Within DFT (PBEsol), the (101̄0) surface plane of InRh₂Ba (R3̄m) (5.3 Å thick) is found to have an electronic density of states near the Fermi level (within about 0.2 eV) of 0.772 states/eV per atom. Hg₃STe₂ (Imm2) was studied in DFT (r2SCAN), where its unit cell dimension a equals 4.508 Å, its b equals 13.54 Å, its c-axis length equals 6.309 Å, its density ρ equals 7.667 g/cm³, its average distance from each atom to its closest neighbor equals 2.662 Å and its smallest interatomic separation equals 2.560 Å. Within DFT (r2SCAN), the (100) surface plane of AlMnGe (Pnma) (12.4 Å thick) is found to have an average distance from each atom to its closest neighbor of 2.601 Å, a film thickness (nucleus to nucleus) of 12.37 Å and a smallest interatomic separation of 2.546 Å. Within DFT (PBEsol), the point defect In_Zn in Zn₂Pt₇Sr₃ (C2/m) (sublattice concentration 1/6) is found to have an electronic density of states near the Fermi level (within about 0.4 eV) of 0.472 states/eV per atom. The point defect Sn_Si (site 2 of 3) in Ge₂Si₃ (I4̄m2) (sublattice concentration 1/18) was studied in DFT (r2SCAN), where its ΔE_sub equals 0.49 eV. Within r2SCAN+D3(BJ)-ATM, Se substituting for O (2-fold site) in ZnWO4 (P2/c) (1 in 16) (remark: doubtful: it includes the strain energy of another functional's geometry) is found to have a ΔE_sub of 4.49 eV. Al₃InP₂As₂ (P4̄m2) was studied in mBEEF, where its calculated maximum gap around the Fermi energy equals 1.855 eV and its calculated energy of the lowest unoccupied state relative to the highest occupied state equals 1.855 eV. BaCaAg2As2 (P-3m1) was studied in vdW-DF2, where its elastic tensor component C33 equals 57.37 GPa, its elastic tensor component C44 equals 18.43 GPa and its Poisson's ratio (Voigt–Reuss–Hill average) equals 0.290. The (110) surface plane of HgPb₂O₂Cl₂ (C2/m) (7.3 Å thick) was studied in DFT (r2SCAN), where its calculated electronic band gap equals 3.38 eV. The point defect V_P× (site 2 of 4) in Al₃In₃P₄Sb₂ (P1) (simulation box of 24 atoms) was studied in DFT (r2SCAN), where its mean radial displacement of the defect's first coordination shell (positive outward) equals -0.109 Å and its max. displacement of host atoms equals 0.705 Å. Within DFT (PBEsol), the point defect Au_Ru (site 5 of 5) in IrRu (Cm) (sublattice concentration 1/15) is found to have a ΔE_sub of 1.45 eV. Within DFT (r2SCAN), the point defect V_C× (next to 3 Hf and 3 Ta) in NbTa₄Hf₃C₈ (P2/m) (32-atom cell, chemical potentials of the pure elements) is found to have an E_f of 1.49 eV. In the lab, Al2GaN3 (alloy, P63mc) shows a band gap of 4.87 eV (film, optical transmittance and reflectance). The (101̄0) surface plane of Al₂GaN₃ (P31m) (4.7 Å thick) was studied in sX-LDA, where its calculated Eg^dir equals 2.409 eV. Within hybrid DFT (HSE06), Sc₆TeSe (Amm2) is found to have a calculated electronic band gap of 0.00 eV. The (101) surface plane of In₂Ni₄Sr (I4/mcm) (8.3 Å thick) was studied in DFT (PBEsol), where its calculated electronic band gap equals 0.00 eV. Within hybrid DFT (HSE06), the (111) surface plane of vacancy-ordered double perovskite Cs₂TeBr₆ (18.8 Å thick) is found to have a calculated Eg^dir of 2.955 eV.